When Sn4GeSbI (I-4m2) is calculated with r²SCANh, the formation energy per atom is 0.0 eV atom⁻¹.
When Cs2Te3 (Cmc21) is calculated with r²SCAN+rVV10, the formation energy per atom is -0.9 eV atom⁻¹.
We ran HSE06+D3 on ZnGa2SiSb4 (Pmn21) and found that its calculated E_g (direct) is 0.94 eV, its calculated fundamental gap including spin–orbit effects is 0.73 eV, its calculated density is 5.55 g cm⁻³ and its E_compound − E_competing phases is 41 meV per atom.
We ran HSE06 hybrid DFT on niobium trisulphide-I (P-1) and found that its calculated band gap E_g is 1.1 eV. As measured, it has a band gap of 1.0 eV (photoconduction edge).
We ran r2SCAN meta-GGA on Cu3Al (P63/mmc) (spin-orbit: if heavy) and found that its ρ_ph(300 K) along the best-conducting direction (r2SCAN, SOC-corrected where applicable) is 3.32 μΩ-cm, its r2SCAN electrical resistivity anisotropy ratio (max/min, including any SOC correction) is 1.48, its phonon contribution to the resistivity at 77 K from Ziman's formula with the r2SCAN functional and any spin-orbit coupling (SOC) correction is 0.59 μΩ-cm, its temperature coefficient of the phonon-limited resistivity at 300 K (r2SCAN, with any spin-orbit correction) is 0.372 % per K, its Drude relaxation time at 300 K (r2SCAN, with any spin-orbit correction) is 17.0 fs and its r²SCAN intraband plasma frequency with spin-orbit coupling correction, if any is 8.23 eV.
When SrBiFeTiO6 (Pc) is calculated with r²SCAN+U, the G-modulus is 64.9 GPa and the E is 167 GPa.
When PaHf (P4/mmm) is calculated with r²SCAN, intrinsic part, bands filled at 300 K, the r²SCAN intrinsic SHC for a spin current polarized along its flow direction is 236 ħ/e S/cm and the spin Hall conductivity σ_SH from the r2SCAN meta-GGA is -1 ħ/e S/cm.
When CoNi2Be3 (P-3m1) is calculated with r2SCAN meta-GGA, the calculated density is 6.57 g cm⁻³, the E_compound − E_competing phases is 0 meV per atom, the cohesive energy E_c is 4.64 eV atom⁻¹ and the DOS(E_F) is 0.25 per eV per atom.
When Ta9Ir8AuGa2Ge7 (Imm2) is calculated with r2SCAN meta-GGA, the bulk modulus is 208 GPa.
When diarsenic pentoxide (C2/c) is calculated with HSE06 hybrid DFT, the mean atomic volume is 12 Å³/atom. As measured, As2O5 (P212121) has a volume of 12.07 Å³/atom (diffraction).
We ran r2SCAN meta-GGA on Fe3AlTe2 (P63/mmc) and found that its calculated density is 6.02 g cm⁻³, its E_compound − E_competing phases is 143 meV per atom, its cohesive energy E_c is 3.80 eV atom⁻¹ and its DOS(E_F) is 0.65 per eV per atom.
When CaTa3ON5 (Ama2) is calculated with HSE06 hybrid DFT, the calculated band gap E_g is 2.1 eV.
When SrBi3 (Pm-3m) is calculated with r²SCAN+rVV10, the calculated density is 9.38 g cm⁻³, the E_compound − E_competing phases is 35 meV per atom, the cohesive energy E_c is 2.91 eV atom⁻¹ and the DOS(E_F) is 0.42 per eV per atom.
We ran HSE06 hybrid DFT on CdZn5Se3S3 (P1) and found that its magnetic moment per atom is 0.0 Bohr magnetons per atom.
When Ca2W3O8 (010) (Cm) is calculated with r²SCAN+U (remark: perhaps lowered by a distortion), the surface energy σ is 1.7 J/m².
When SrSnN2 (P212121) is calculated with r2SCAN meta-GGA, the formation energy per atom is -0.5 eV atom⁻¹.
We ran r2SCAN meta-GGA on the (001) surface of Cu2In6O5Br5 (Pmmn) and found that its surface energy σ is 0.0 J/m².
We ran r2SCAN meta-GGA on LiSr4B3P6 (Im-3m) and found that its bulk modulus is 39 GPa.
When ZrRhCuSn (F-43m) is calculated with r²SCAN+rVV10, the mean atomic volume is 17 Å³/atom.
We ran HSE06 hybrid DFT on NaCoPtO4 (Pnma) and found that its calculated E_g (direct) is 2.68 eV.
When Be2Mn2Al3Ir5Se16 (P2/m) is calculated with r2SCAN meta-GGA, the largest site-resolved magnetic moment is 4.17 μ_B, the J_s is 0.00 T and the E(lowest non-FM order) − E(FM) is -24 meV per magnetic atom.
When Ti3TcZn (I4mm) (spin-orbit: if heavy) is calculated with isotropic Eliashberg theory in r²SCAN, the T_c (isotropic Migdal–Eliashberg) is 1.9 K.
We ran r²SCAN+rVV10 on CdTe2 (101) (Pnnm) and found that its ionization potential is 5.0 eV.
We ran r²SCANh on K2CdGeTeSeS2 (Cm) and found that its calculated band gap E_g is 2.6 eV.